Calculated properties

Q: What does PBEsol give for ZrRbBr3 (P63/mmc, #194) (+4.5% shear strain between [1-100] and [11-20])?
A: The mean distance to the nearest neighbour is 2.917 Å, the shortest distance from Br to its first shell of neighbours is 2.754 Å and the longest distance from Br to its first shell of neighbours is 2.776 Å.

Task: estimate the r2SCAN result for AlGa2InSb4 (Pmm2, #25) (-1% uniaxial strain along [100]).
Answer: volume 30.3 Å³/atom

Q: What does LDA give for GaAl2ScO6 (R3, #146) (remark: doubtful: it includes the strain energy of another functional's geometry)?
A: The formation energy is -3.17 eV/atom.

Q: What does PBEsol give for PdPt4 (C2/m, #12) (-1% biaxial strain in the (001) plane)?
A: The density of states within about 0.2 eV of the Fermi level is 1.801 states/eV per atom, the energy relative to the unstrained cell is 2.409 meV/atom and the mean in-plane stress, positive in tension is -2.842 GPa.

Q: What does PBEsol give for ZnMgO2 (P3m1, #156) (+1% biaxial strain in the (0001) plane)?
A: The volume is 11.9 Å³/atom.

Task: estimate the LDA result for titania (Pnma, #62) (remark: doubtful: it includes the strain energy of another functional's geometry).
Answer: energy relative to the Pbca structure 99.52 meV/atom

Q: What does LAK give for CuAl3 (R-3m) (remark: doubtful)?
A: The density of states within about 0.2 eV of the Fermi level is 0.398 states/eV per atom and the mean Fermi velocity is 9.432 10⁵ m/s.

Task: estimate the PBE result for Cu2PBr (P-6m2, #187).
Answer: density of states within about 0.4 eV of the Fermi level 0.380 states/eV per atom

Task: estimate the PBEsol result for Ni12PtFe2Mn (R-3m, #166).
Answer: formation energy -0.07 eV/atom

Task: estimate the PET-OMAD-S (machine-learned potential) result for Ga4SbP3 (P-43m).
Answer: Vickers hardness (empirical estimate) 6.139 GPa, longitudinal speed of sound in a polycrystal 5.153 km/s, transverse speed of sound in a polycrystal 2.955 km/s and elastic Debye temperature 348.8 K

Q: What does PBEsol give for a sheet of MoSe2 (+0.5% biaxial strain in its plane)?
A: The energy relative to the unstrained cell is 0.639 meV/atom and the mean in-plane stress, positive in tension is 0.707 N/m.

Task: estimate the PBE result for In2Ag4Cl5Br (P3m1).
Answer: formation energy -0.55 eV/atom

Q: What does PW91+SOC give for a sheet of InS (on the lattice of InSe)?
A: The electron affinity is 3.80 eV.

Task: estimate the GLLB-SC result for a sheet of PbTiBr6.
Answer: theoretical smallest direct gap 2.429 eV

Q: What does PET-MAD-S 1.6 (machine-learned potential) give for Ga3In2As5 (R3m, #160) (+1% biaxial strain in the (0001) plane)?
A: The volume is 25.4 Å³/atom.

Q: What does LDA give for MoSnTe4 (P3m1, #156) (remark: doubtful: it includes the strain energy of another functional's geometry)?
A: The formation energy is 0.02 eV/atom.

Task: estimate the PBEsol result for NbTaLiNaS6 (R3, #146) (remark: doubtful).
Answer: electron effective mass 0.71 m_e

Task: estimate the LDA result for Ge2In2Te5 (P-3m1, #164).
Answer: volume 28.0 Å³/atom

Q: What does PBE give for FeB-type titanium monosilicide (+2.4% biaxial strain in the (100) plane)?
A: The longest distance from Si to its first shell of neighbours is 2.768 Å and the strain normal to the (100) plane is -1.980 %.

Task: estimate the PET-OMAD-S (machine-learned potential) result for cubic LaAlO3 (Pm-3m) (+1.5% uniaxial strain along [111]) (remark: without LO-TO splitting).
Answer: highest zone-center phonon 642 cm-1

Q: What does PBE give for manganese niobate (P42/mnm, #136)?
A: The largest spin moment on one atom is 4.558 μB.

Task: estimate the r2SCAN result for MnLiNBr (P-6m2, #187) (at 4 GPa).
Answer: magnetic moment 0.88 μB/atom

Q: What does PBEsol give for LuAlO3 (P3m1, #156)?
A: The volume is 11.4 Å³/atom.

Q: What does PET-MAD-S 1.6 (machine-learned potential) give for tantala (Cmmm, #65) (+2.25% biaxial strain in the (001) plane, other dimensions held)?
A: The lowest optical phonon at the zone centre (negative if imaginary) is -108.6 cm⁻¹.

Task: estimate the AM05 result for SnK2GeCl6 (Pm, #6) (remark: doubtful).
Answer: hole mass (harmonic mean over directions) 0.590 m_e

Task: estimate the PBEsol result for AgCoGdB2 (I-4m2, #119) (at 8 GPa).
Answer: density of states within about 0.2 eV of the Fermi level 0.735 states/eV per atom, spin polarisation near the Fermi level -8.88 % and largest spin moment on one atom 6.811 μB

Q: What does vdW-DF2 give for TiZrHfN3 (P3m1, #156) (+3% biaxial strain in the (0001) plane)?
A: The theoretical band gap is 0.00 eV.

Experiment gives Ru (P63/mmc) a shear modulus of 176 GPa, a Young's modulus of 414 GPa (annealed), a C11 of 576.3 GPa (hexagonal, single crystal, 293 K, ultrasonic), a C12 of 188 GPa, a C13 of 168 GPa (hcp, 300 K) and a C33 of 624 GPa.
Q: What does PET-MAD-S 1.6 (machine-learned potential) give for ruthenium metal?
A: The shear modulus (Hill average) is 153.3 GPa, the Young's modulus (Hill average) is 385.1 GPa, the elastic constant C11 is 470.8 GPa, the elastic constant C12 is 158.7 GPa, the elastic constant C13 is 137.4 GPa and the elastic constant C33 is 563.0 GPa.

Task: estimate the PBEsol result for RbBi2 (Fd-3m) (on the lattice of KBi2).
Answer: mean distance to the nearest neighbour 3.534 Å and mean distance from the Rb site to its 16 nearest neighbours 3.962 Å

Q: What does LDA give for CoPd5Si2Ge (Amm2, #38)?
A: The theoretical band gap is 0.00 eV.

Task: estimate the mBJ result for Li16Sb2N8O (R-3, #148).
Answer: hole mass (harmonic mean over directions) 1.072 m_e

Q: What does PBE+D3(BJ)+SOC give for CdI2-type magnesium iodide (+2.25% shear strain between [1-100] and [11-20])?
A: The energy relative to the unstrained cell is 0.960 meV/atom and the shear stress is 0.425 GPa.